compound	symmetry	case	experiment	functional	remark	result
ZrSSe	P3m1	-	-	r2SCAN+rVV10	-	GH 24.49 GPa; VRH Young's modulus 59.84 GPa; single-crystal elastic constant C11 130.6 GPa; single-crystal elastic constant C12 26.67 GPa; single-crystal elastic constant C13 8.81 GPa
CuCo	R-3m	-	-	DFT-PBEsol	-	V/N 11 Å^3/atom
NbNO	I41md	-	-	SevenNet-l3i5+D3(BJ) (machine-learned potential)	-	ΔHf -1.6 eV atom⁻¹
PtZrSb2Br2	Pm	-	-	rVV10	-	V/N 27 Å^3/atom
Ti2ZrS6	P-3m1	in the unit cell of ZrSn2S6	-	rev-vdW-DF2	-	average nearest-neighbour interatomic distance 2.521 Å; average distance from the Ti site to its 6 nearest neighbors 2.493 Å
CoNi3O6	Pm	-	-	PBE+U	-	magnetic moment 0.5 μB/atom
Au2Cu3NiSn2	Pm	-	-	DFT-PBE	without LO-TO splitting	maximum zone-center phonon frequency (no LO-TO splitting) 185 cm⁻¹
Fe8Co7Pd	P4/mmm	-	-	EAM (force field)	-	V/N 12 Å^3/atom
rocksalt lanthanum monosulfide	-	-	-	SCAN	-	D(E) averaged from about 0.2 eV below to about 0.2 eV above EF 0.534 states/eV per atom; average Fermi velocity 7.502 10⁵ m/s
2H-zinc sulfide	-	under uniaxial strain of -3.6% in the [11-20] direction, other dimensions fixed	unstrained ZnS (P63mc): hole mass 1.4 m_e (along c, top)	DFT-PBE	-	directionally averaged hole effective mass (harmonic mean) 0.456 mₑ
GaInTe2H2	Pmm2	-	-	DFT-PBE	doubtful: it includes the strain energy of another functional's geometry	ΔHf 0.2 eV atom⁻¹
Al7Ir3MoW	P312	-	-	MACE-MPA-0 (machine-learned potential)	-	V/N 15 Å^3/atom
Cd3ZnTe4	P-43m	-	-	MACE-MPA-0 (machine-learned potential)	-	polycrystalline longitudinal sound velocity 3.147 km s⁻¹; polycrystalline shear wave velocity 1.560 km s⁻¹; Debye temperature from elastic wave velocities 159.5 K
TaMoRu3Co3	P4mm	-	-	MACE-MPA-0 (machine-learned potential)	-	ΔHf -0.1 eV atom⁻¹
ZrHfBa2O6	P4/mmm	uniaxially strained by -1.5% along [110]	-	HSE06@PBE	-	calculated VBM–CBM gap 5.1 eV
δ-CuTi	P4/mmm	uniaxially strained by +3.6% along [100]	unstrained CuTi (P4/mmm): volume 14.08 Å³/atom (diffraction)	vdW-DF-cx	-	V/N 14 Å^3/atom
Ga4InAsSb4	R3m	-	-	optB88-vdW	-	D(E) averaged from about 0.2 eV below to about 0.2 eV above EF 0.050 states/eV per atom
AlBN2	P-6m2	-	-	HSE06@PBE	-	calculated VBM–CBM gap 3.8 eV
VTaS5	Pmm2	-	-	PET-MAD-S 1.6 (machine-learned potential)	-	GH 7.94 GPa; VRH Young's modulus 20.52 GPa; Poisson's ratio (Hill) 0.292; polycrystalline longitudinal sound velocity 2.839 km s⁻¹; polycrystalline shear wave velocity 1.538 km s⁻¹; Debye temperature from elastic wave velocities 168.9 K
cubic strontium titanate	-	uniaxially strained by -3% along [111]	unstrained SrTiO3 (cubic perovskite, Pm-3m): band gap 3.2 eV	PW91	-	calculated VBM–CBM gap 1.7 eV
Mo4TaTi	P2/m	(001) biaxial strain, ε = +1.5%	-	DFT-r2SCAN	-	lattice parameter a 2.849 Å; lattice parameter b 4.521 Å; c lattice constant 7.598 Å; mass density 10.40 g cm⁻³; average nearest-neighbour interatomic distance 2.687 Å; shortest bond length from Ti to its first coordination sphere 2.706 Å
NiPt3GeSi3	Pm	pressure: 16 GPa	-	r2SCAN+rVV10	-	D(E) averaged from about 0.2 eV below to about 0.2 eV above EF 0.227 states/eV per atom
AlGaBN3	P3m1	-	-	MACE-MPA-0 (machine-learned potential)	-	incompressibility 198 GPa
HfNbN2	P2/m	-	-	PET-MAD-S 1.6 (machine-learned potential)	-	V/N 11 Å^3/atom
RbTe2Se6	R-3m	pressure: 1 GPa	-	DFT-r2SCAN	-	volume change -3.891 %
Zr4CN3	Cmmm	-2% uniaxial strain along [001]	-	SCAN	-	D(E) averaged from about 0.2 eV below to about 0.2 eV above EF 0.266 states/eV per atom
antifluorite Mg2Sn	Fm-3m	at 2 GPa	Mg2Sn (Fm-3m) at ambient pressure: volume 25.73 Å³/atom (diffraction)	WC	-	V/N 25 Å^3/atom
HfSiC2	Cm	-	-	DFT-PBEsol	doubtful: the gap is so narrow that the bands may be inverted	directionally averaged hole effective mass (harmonic mean) 1.782 mₑ
hexagonal alpha-aluminum sulfide	-	-	band gap 4.1 eV	PBE0@PBE	-	calculated minimum direct band gap 5.024 eV
TiHfSe4	-	free-standing 2D crystal, +2% uniaxial strain along the shortest lattice vector	-	DFT-PBE	-	E_strained − E_unstrained 2.373 meV per atom; uniaxial stress as force per unit width (positive for tension) 1.126 N/m
stannite copper zinc germanium selenide	-	pressure: 2 GPa	Cu2ZnGeSe4 (I-42m) at ambient pressure: a = 5.606 Å (reported as stannite, Cu/Zn disorder likely, X-ray diffraction); Cu2ZnGeSe4 (stannite, I-42m) at ambient pressure: density 5.52 g/cm³ (X-ray)	DFT-PBE	-	lattice parameter a 5.600 Å; c lattice constant 11.20 Å; mass density 5.495 g cm⁻³; average nearest-neighbour interatomic distance 2.409 Å; shortest bond length from Zn to its first coordination sphere 2.483 Å; longest center-to-vertex distance in the Zn coordination polyhedron 2.483 Å
CoGe (cobalt monogermanide)	F-43m	-	-	DFT-PBEsol	-	D(E) averaged from about 0.2 eV below to about 0.2 eV above EF 0.617 states/eV per atom; ΔE (vs. C2/m phase) 811.2 meV per atom